Calculated properties

## Al5GaWO12 [P1]
PBE results
formation energy from the elements: -2.56 eV per atom

## rock-salt AgF
r2SCAN results
remark: doubtful: it includes the strain energy of another functional's geometry
formation energy from the elements: -1.11 eV per atom
measured: formation enthalpy -205 kJ/mol (at 298 K, from a thermochemical table)